Within r2SCAN, indium titanium fluoride (In2TiF6) (#12) (+3% shear strain between [001] and [010]) (remark: doubtful: it relaxed to a cell whose proportions differ from the given one's by over 8%; without LO-TO splitting) is found to have a highest-frequency Γ mode without LO–TO splitting of 595 cm^-1. Within PBEsol, intermetallic Ta3Li2 (#139) (remark: without LO-TO splitting) is found to have a highest-frequency Γ mode without LO–TO splitting of 403 cm^-1. Within PET-OMAD-S (machine-learned potential), sodium barium mercury arsenide (NaBaHgAs) (#216) (remark: without LO-TO splitting) is found to have a highest-frequency Γ mode without LO–TO splitting of 133 cm^-1. In experiments on CdO (rocksalt, Fm-3m) at ambient pressure, the highest zone-centre phonon is 262 cm⁻¹ (infrared measurements). Within r2SCAN, cadmium monoxide (#216) (at 9 GPa) (remark: without LO-TO splitting) is found to have a highest-frequency Γ mode without LO–TO splitting of 393 cm^-1.